Calculated properties

crystal & space group & method & static relative permittivity & measured \\
\hline
hexagonal LiIO3 & - & revPBE & 7.7 & static permittivity = 6.6 (for longitudinal-wave transducer element) \\
BaY2ZnO5 & Pnma & HSE06+D3 & 17.9 & static permittivity = 15.4 (ceramic, microwave frequency) \\
green phase BaSm2CuO5 & - & RPBE & 28.8 & static permittivity = 16.5 (ceramic, microwave frequency) \\
gamma-CuI & - & r2SCAN+rVV10 & 6.9 & static permittivity = 6.5 (experimental value quoted from Hanson et al.) \\
inverse perovskite LiBaF3 & - & r2SCAN+D3 & 12.2 & static permittivity = 11.71 (cubic) \\
Ba3NiSb2O9 & P63mc & r2SCAN+D3, with PBEsol+U's ε∞ & 17.8 & Ba3NiSb2O9 (P63/mmc): static permittivity = 14 (ceramic, at 7.8 GHz) \\
orthoferrite TbFeO3 & - & B3LYP & 31.1 & static permittivity = 20.5 (orthorhombic perovskite, single crystal, along a, 300 K, infrared reflectivity fit) \\
rock-salt EuS & Fm-3m & HSE06 & 13.9 & static permittivity = 11.1 \\
fersmite (CaNb2O6) & - & PBE0 & 19.1 & static permittivity = 22.8 (298 K, component 11, at 5-500 kHz) \\
CsCl-type TlBr & - & HSE06+D3 & 38.1 & static permittivity = 29.8 (cubic, 298 K) \\
BaHo2ZnO5 & Pnma & r2SCAN+rVV10 & 17.7 & static permittivity = 17.2 (ceramic, at 9.8 GHz) \\
B1 RbF & - & HSE06 & 7.0 & static permittivity = 6.5 (table mostly at 300 K) \\